Simulation summary

MoAg (Cmmm), -2.4% biaxial strain in the (100) plane | r2SCAN (remark: doubtful) | ΔE vs. the undeformed cell 3.244 meV/atom
Zr2N2O (C2/m, monoclinic) | HSE06@PBE | theoretical smallest direct gap 3.347 eV
K2SnGeI6 (Pm) | r2SCAN | crystallographic density D_x 3.907 g/cm^3 | mean nearest-neighbor separation 2.977 Å | lattice constant a 6.400 Å | unit cell dimension b 8.452 Å | lattice parameter c 8.607 Å | β angle of the conventional unit cell 109.8 °
wurtzite GaN (P63mc), at 6 GPa | PBE0@PBE | theoretical energy gap 3.8 eV; vs measured: GaN (wurtzite, P63mc) at ambient pressure: band gap = 3.5 eV (300 K)
Co4NbTi (F-43m, cubic), +3.6% biaxial strain parallel to (111), zero out-of-plane strain | PBEsol (remark: doubtful) | ΔE vs. the undeformed cell 46.55 meV/atom
ZrSi5Ge6 (C2, monoclinic) | PBEsol (remark: without LO-TO splitting) | maximum zone-center phonon frequency (no LO-TO splitting) 387 1/cm
BiTeCl (P63mc, hexagonal), ε_biax = +3% in the (0001) plane | PBE+D3(BJ) | ΔE vs. the undeformed cell 8.620 meV/atom | mean in-plane stress σ_∥ (positive = tensile) 1.392 GPa
V3S4Se2 (P-3m1, trigonal) | LDA | largest local magnetic moment (spin contribution) 0.005 μ_B
Li3AsO4 (Pmn21), +2.4% uniaxial strain along [001] | PBEsol | conduction-band effective mass 0.60 m_e
face-centered cubic Re | PBEsol | elastic stiffness coefficient c44 231.7 GPa | Hill-averaged Poisson ratio 0.286 | longitudinal sound velocity v_l (polycrystalline) 5.546 km/s | polycrystalline transverse sound velocity 3.034 km/s | Debye temperature (elastic) 412.1 K; vs measured: Re (P63/mmc): longitudinal speed of sound = 5.3 km/s, transverse speed of sound = 2.89 km/s (ultrasonic); Re (hexagonal, P63/mmc): Poisson's ratio = 0.26 (polycrystal, derived from measured elastic moduli); Re (phase not stated): Debye temperature = 416 K (determined at low temperature)
BaSiN2 (Cmce), -1% uniaxial strain along [010] | PET-OMAD-S (machine-learned potential) | volume per atom 15 A^3/atom; vs measured: unstrained BaSiN2 (Cmce): volume = 15.09 Å³/atom (150 K, diffraction)
SnS (P63mc, hexagonal), keeping the PbS lattice | LDA (remark: without LO-TO splitting) | maximum zone-center phonon frequency (no LO-TO splitting) 245 1/cm
Y2GeSiO7 (Cm, monoclinic), uniaxial [001] strain of +3%, laterally clamped | HSE06@PBE | theoretical energy gap 6.2 eV
InCuO2 (I4mm, tetragonal), at 8 gigapascals | HSEsol | theoretical energy gap 0.0 eV
γ-CuI (F-43m) | PET-OMat-S (machine-learned potential) | longitudinal sound velocity v_l (polycrystalline) 3.161 km/s | polycrystalline transverse sound velocity 1.462 km/s | Debye temperature (elastic) 161.7 K; vs measured: longitudinal speed of sound = 2.797 km/s (zincblende, single crystal, 300 K, Hill average of single-crystal constants, ultrasonic pulse), Debye temperature = 180 K
MoCaSr2O6 (Fm-3m, cubic), at 4 gigapascals | PBE | conduction-band effective mass 0.81 m_e
ordered Ta0.25Nb0.75P (C2, monoclinic), ε_biax = -3% in the (010) plane | PBEsol | distance from Nb to its farthest first-shell neighbor 2.501 Å | (010) out-of-plane strain 3.053 %
trigonal Te (P3121), -0.75% biaxial strain in the (0001) plane | SevenNet-l3i5+D3(BJ) (machine-learned potential) (remark: without LO-TO splitting) | maximum zone-center phonon frequency (no LO-TO splitting) 105 1/cm; vs measured: unstrained Te (crystalline tellurium (helical chains), P3121): highest zone-centre phonon = 144 cm⁻¹ (Raman spectroscopy)
Sc3Mn2Cu4Si6 (Immm) | PBE | formation energy from the elements -0.4 eV/atom
WCdMg2Te6 (Imm2, orthorhombic) | PBEsol | formation energy from the elements 0.0 eV/atom
SnTiS4, atomically thin sheet, biaxially strained in plane by -2.4% | WC | work function φ 6.1 eV
Os4RbCsO12 (I-4m2, tetragonal) | MACE-MPA-0 (machine-learned potential) (remark: doubtful) | wavenumber of the lowest-lying optical phonon at the Brillouin zone centre (negative if imaginary) 33.85 1/cm
AlCrTiC (P3m1, trigonal), at 6 gigapascals | PBEsol | volume per atom 12 A^3/atom
SnS2 (Fd-3m, cubic), uniaxial strain ∥ [111]: -0.8% | PET-OMat-S+D3(BJ) (machine-learned potential) | ΔE vs. the undeformed cell 0.414 meV/atom | tension-positive uniaxial stress -0.698 GPa
AlGa2ScO6 (Cm, monoclinic) | PBEsol | formation energy from the elements -2.6 eV/atom
PtKRbI6 (F-43m, cubic) | PBEsol | wavenumber of the lowest-lying optical phonon at the Brillouin zone centre (negative if imaginary) -27.13 1/cm
BaNa2Si4 (Ima2, orthorhombic) | PBE | theoretical smallest direct gap 1.175 eV
CoSi2 (P-3m1, trigonal) | PBE | mean density of states in a window of roughly ±0.2 eV centred on E_F 0.574 states/eV per atom
Ni2Si5 (P4/mmm) | PBE | volume per atom 14 A^3/atom
ordered In0.5Ga0.5S (P-3m1, trigonal), ε_biax = +1.5% in the (0001) plane | PBE+D3 | volume per atom 25 A^3/atom
BiPb (C2/m, monoclinic), uniaxial strain ∥ [100]: +0.5% | PET-OMAD-S (machine-learned potential) (remark: doubtful: it relaxed to a cell whose proportions differ from the given one's by over 8%) | ΔE vs. the undeformed cell 0.067 meV/atom | tension-positive uniaxial stress 0.128 GPa
MgLaLuO4 (I4mm) | PBE | formation energy from the elements -3.0 eV/atom